With hybrid DFT (HSE06), we obtain for BaNb2O6 (barium metaniobate) in Pbcn a calculated energy gap of 5.21 eV. Measurements on BaNb2O6 (C2221) find a band gap of 3.77 eV (powder, diffuse reflectance). Calculations on O4 Pt2 Ra1 in I4_1/a with DFT (r2SCAN) yield a calculated energy gap of 0.00 eV.